crystal, space group, case, functional, remark, result, experiment
ordered Mg₀.₁Cd₀.₁Zn₀.₈Se, P3m1, -, PBEsol, -, directionally averaged hole effective mass (harmonic mean) 0.416 m₀, -
KYSn₂O₆, Amm2, -, LAK, -, cell volume per atom 13.4 A^3/atom, -
B₂NP, R3m, biaxially strained by +0.75% in the (0001) plane, HSE06@PBE, -, calculated minimum direct energy gap 2.262 eV, -
Ni5Al3, Cmmm, -1% biaxial strain in the (001) plane, PET-OMat-S (machine-learned potential), -, E_strained − E_unstrained 2.088 meV per atom; half-trace of the in-plane stress tensor (compression negative) -2.884 GPa, -
ZnSnO₃, R32, -, rigid-ion Morse (force field), -, K0 160 GPa, -
tetragonal ZrOS, P4/nmm, +1% [110] uniaxial strain, r2SCAN, -, electron band mass 0.43 m₀, -
Mo₃ReS₈, P6̄m2, -, r2SCAN, -, net spin moment 0.07 Bohr magnetons per atom, -
WCr₃O₁₂, Pm, -, rVV10, -, cell volume per atom 12.2 A^3/atom, -
Y₂Sc₃N₅, R3̄m, -, PBEsol, -, ΔHf -1.96 eV per atom, -
ordered BiSbTe₁.₅Se₁.₅, -, "two-dimensional (2D) nanosheet, both in-plane lattice constants changed by -0.8%", LDA, -, E_strained − E_unstrained 1.012 meV per atom; mean normal membrane stress (tension positive) -0.694 N/m, -
ZrGa2-type TiAl₂, -, -2.4% [100] uniaxial strain, PBE, -, "near-Fermi-level density of states (DOS, window half-width ≈ 0.2 eV) 0.425 states/eV per atom; E_strained − E_unstrained 4.789 meV per atom; uniaxial stress (tension positive) -3.985 GPa", -
Ba₂Nb₂O₇, Cmc2₁, -, PBEsol, -, electron band mass 0.87 m₀, -
cubic double perovskite Sr₂ZnWO₆, -, at 2 GPa, HSE06@PBE, -, calculated minimum direct energy gap 4.879 eV, -
VW, Pm-3m, -, PBEsol, doubtful: it includes the strain energy of another functional's geometry, energy relative to the Cmmm phase -9.69 meV per atom, -
ordered GaP₀.₅As₀.₅, Cmm2, -2% [100] uniaxial strain, PBEsol, -, directionally averaged hole effective mass (harmonic mean) 0.148 m₀; E_strained − E_unstrained 3.616 meV per atom; uniaxial stress (tension positive) -2.634 GPa, -
L10 CoPd, -, "AFM, alternating (001) planes", PBE, -, net spin moment 0.00 Bohr magnetons per atom, "CoPd (alloy, Fm-3m): saturation moment per atom = 1.165 μB (magnetic induction)"